crystal	space group	case	functional	remark	result	expt.
cubic indium nitride (110) surface	-	slab thickness = 7.1 Å	MACE-MPA-0 (machine-learned potential)	-	surface formation energy 1.27 J/m²	-
orthorhombic ZnCaBaN2	Cmcm	-	LDA	doubtful: the cell and its end members may not have kept one structure	enthalpy of mixing ΔH_mix from the I4/mmm end members Ca2ZnN2 and Ba2ZnN2 88.81 meV/atom	-
Ga2Al3Sb5	Cm	(11-20) surface, 4.3 Å film	r²SCAN	-	surface formation energy 0.50 J/m²	-
tetragonal Al2NiRu	P4/mmm	-	r²SCAN	-	density of states within about 0.4 eV of the Fermi energy 0.346 states/eV per atom	-
monoclinic AlSc3N4 (010) surface	C2/m	slab thickness = 6.2 Å	GGA-PBEsol	-	E_vac − E_VBM 3.53 eV	-
rhombohedral Zn4HgSe3Te2	R3m	-	PBE+D3	-	computed electronic band gap 0.00 eV	-
orthorhombic GaLiNa2As2	Cmce	Ge on the As site (site 1 of 2), 1 in every 8 substituted	GGA-PBE	-	lattice parameter along the a axis 12.16 Å; lattice constant b 14.31 Å; lattice parameter c 5.913 Å; ⟨d_NN⟩ (dopant site, 4-fold coordination) 2.659 Å; relative change in volume per atom 0.545 %	-
trigonal iron thiogallate	-	ultrathin sheet, thickness of 2 layers	rev-vdW-DF2	-	cleaving energy 0.27 J/m²	-
TiSiO4	Cmmm	(100) surface, 12.5 Å film	MACE-MPA-0 (machine-learned potential)	-	surface formation energy 0.56 J/m²	-
Fe (iron)	-	(110)-cut slab, around 14 angstroms thick, outermost iron swapped out for nickel	GGA-PBEsol	-	average nearest-neighbor distance 2.393 Å; vertical distance between the top and bottom atoms 11.80 Å; nearest-neighbor distance between a substituted site and the rest of the film 2.370 Å	-
orthorhombic Al2YN3	Cmc21	Zn on the Al site, 8.33% Zn-doped	GGA-PBEsol	doubtful: the moment doesn't fit the electron count, so bands are partly filled on this k-mesh	computed largest gap near E_F 2.068 eV; computed energy separation between the highest filled and lowest empty states 0.000 eV	-
B20 nickel monosilicide (001) surface	-	slab thickness = 8.9 Å	vdW-DF2	-	computed electronic band gap 0.00 eV	bulk NiSi (Pnma): band gap = 0 eV (a metal, no gap)
KLiTa2O6	R3	Sr substituting for K, 1 in 4	GGA-PBEsol	-	computed largest gap near E_F 2.540 eV; computed energy separation between the highest filled and lowest empty states 0.000 eV	-
rhombohedral Ag3NiAl4	R-3m	-	SevenNet-0 (machine-learned potential)	-	K_0 116 GPa	-
BC15	-	ultrathin sheet, close dopant pair	GGA-PBEsol	doubtful: the k-mesh, or the interpolation on it, may be too coarse	pair interaction energy (negative = attractive) 0.852 eV	-
Hf4WC5	Immm	-	WC	-	density of states within about 0.4 eV of the Fermi energy 0.262 states/eV per atom	-
tetragonal Ti2Li4SiGeO10	P-4m2	-	GGA-PBE	doubtful: it includes the strain energy of another functional's geometry	enthalpy of mixing ΔH_mix from the P4/nmm end members Li2TiGeO5 and Li2TiSiO5 1.871 meV/atom	-
Sn4Ta2S10TeSe	-	ultrathin sheet	r²SCAN	-	E_f -0.65 eV atom⁻¹	-
monoclinic FeNi (100) surface	C2/m	slab thickness = 8.2 Å	GGA-PBE	-	work function 4.89 eV	-
orthorhombic Ge3Si3N8	Imm2	Al on the Si site (6-fold site), 1 in every 6 substituted	PBEsol0	doubtful	net spin magnetic moment per cell 0.500 μ_B; largest single-site spin moment (m_max) 0.082 μ_B	-
tetragonal AlInSb2 (110) surface	I-42d	slab thickness = 9.0 Å	GGA-PBEsol	-	surface formation energy 0.52 J/m²	-
trigonal ZrHf3S8	P-3m1	neutral S-site vacancy (site 2 of 4), 36-atom supercell	GGA-PBE	-	largest single-site spin moment (m_max) 0.000 μ_B	-
rhombohedral Co9MoTa2 (0001) surface	R-3m	slab thickness = 12.3 Å	GGA-PBE	-	density of states within about 0.2 eV of the Fermi energy 1.292 states/eV per atom	-
bcc vanadium	-	neutral interstitial vanadium, 32-atom cell, chemical potentials of the pure elements	GGA-PBEsol	-	formation energy E_f 4.11 eV	-